Simulation summary

crystal  symmetry  case  method  remark  result  expt.
KSnAs  No. 186  biaxially strained by -1% in the (10$\bar{1}$0) plane  SCAN  -  hole eff. mass (directional harmonic avg.) 0.330 m₀; strain-induced change in total energy 1.235 meV per atom; mean in-plane stress (negative in compression) -0.600 GPa  -
Y$_3$TiO$_6$  No. 146  -  MS1  -  calculated VBM–CBM gap 1.0 eV  -
cubic perovskite cesium trichlorostannate  -  -  MACE-MPA-0 (machine-learned potential)  -  compression modulus 22 GPa  -
L10 NiFe  No. 123  +0.75% [110] uniaxial strain  LDA (VWN)  -  D(E) averaged from about 0.2 eV below to about 0.2 eV above E$_F$ 0.699 states/eV per atom; average Fermi velocity 4.227 10⁵ m/s; electron spin polarization in an energy window around E$_F$ -22.73 %; maximum local spin moment 2.485 Bohr magnetons  unstrained NiFe (alloy, Fm-3m): ordered moment 2.6 μB (for Fe, neutron diffuse scattering)
Sr3Al2Ge2  Immm  -2.25% biaxial strain in the (100) plane  r2SCAN meta-GGA  -  distance from Sr to its farthest first-shell neighbor 3.554 Å; out-of-plane strain normal to (100) 0.809 %  -
Sr4Cr3O10  I4/mmm  +0.8% biaxial strain in the (001) plane  CHGNet 0.3.0 (machine-learned potential)  not the ground state  atomic volume 13 Å3/atom  -
CuSiP$_2$  No. 122  -  HSE06 hybrid DFT  -  D(E) averaged from about 0.2 eV below to about 0.2 eV above E$_F$ 0.448 states/eV per atom  -
Ba$_3$Zn$_2$O$_5$  No. 71  -  r2SCAN meta-GGA  doubtful  conduction-band effective mass 0.41 m₀  -
Na$_2$SiN$_2$  No. 12  -  r2SCAN meta-GGA  -  conduction-band effective mass 0.27 m₀  -
YNiAl$_4$Ge$_2$  No. 166  -  r2SCAN+rVV10  -  formation energy per atom -0.6 eV/atom  -
triiron tetraselenide (Fe$_3$Se$_4$)  No. 176  lattice fixed to that of Ti$_3$Se$_4$  r2SCAN meta-GGA  -  D(E) averaged from about 0.4 eV below to about 0.4 eV above E$_F$ 0.777 states/eV per atom; electron spin polarization in an energy window around E$_F$ -3.07 %; maximum local spin moment 2.827 Bohr magnetons  unstrained Fe3Se4 (monoclinic Cr3S4 type, C2/m): ordered moment 2.89 μB (powder, for Fe, 4.2 K, neutron diffraction)
Li$_4$Ba$_2$SrCaP$_4$  No. 12  +0.75% [100] uniaxial strain  HSE06 hybrid DFT  -  atomic volume 23 Å3/atom  -
FeBr3  R-3  at 2 GPa  rVV10  -  magnetic moment 0.0 μB/atom  -
C$_{18}$H$_4$I$_4$N$_4$S$_4$  No. 2  -  SCAN0  -  calculated lowest direct band-gap energy E$_{dir}$ 3.111 eV  -
Ni$_3$Sb$_4$  No. 12  at a pressure of 7.5 GPa  optB88-vdW  -  D(E) averaged from about 0.2 eV below to about 0.2 eV above E$_F$ 0.481 states/eV per atom  -
BaSr$_2$Ti$_3$O$_9$  No. 164  -  SevenNet-0 (machine-learned potential)  -  lowest zone-center optical phonon frequency (negative if imaginary) -160.8 cm-1  -
nickel disilicide (NiSi$_2$)  No. 225  -  GGA-PBEsol  -  a-axis lattice constant 5.400 Å; mass density 4.846 g/cm³; nearest-neighbor distance averaged over all atoms 2.338 Å  a = 5.406 Å (cubic), density 4.83 g/cm³ (cubic, 298 K)
Sn$_2$GeSe$_6$  No. 148  -  vdW-DF-C09  -  atomic volume 24 Å3/atom  -
Pd2AuBi4  R-3m  at 3 GPa  GGA-PBEsol  -  atomic volume 24 Å3/atom  -
C3H3BrN2O3  P21/m  -  CAM-B3LYP  -  calculated lowest direct band-gap energy E$_{dir}$ 7.298 eV  -
Bi$_3$SbSeTe$_5$  No. 6  biaxially strained by +1% in the (001) plane  MACE-MPA-0+D3(BJ) (machine-learned potential)  -  strain-induced change in total energy 1.073 meV per atom; mean in-plane stress (negative in compression) 0.525 GPa  -
paratellurite (tellurium(IV) oxide)  -  -  HSE06 hybrid DFT  -  atomic volume 15 Å3/atom  volume 14.66 Å³/atom (diffraction)
NiVO4  P2/c  -0.75% uniaxial strain along [010]  r2SCAN meta-GGA  -  D(E) averaged from about 0.4 eV below to about 0.4 eV above E$_F$ 0.292 states/eV per atom; electron spin polarization in an energy window around E$_F$ 80.46 %; maximum local spin moment 0.918 Bohr magnetons; strain-induced change in total energy 0.341 meV per atom; longitudinal stress in uniaxial tension (+) or compression (−) -1.649 GPa  -
bismuth oxytelluride (Bi$_2$O$_2$Te)  No. 139  +1% [110] uniaxial strain  HSE06 hybrid DFT  -  calculated lowest direct band-gap energy E$_{dir}$ 1.621 eV  -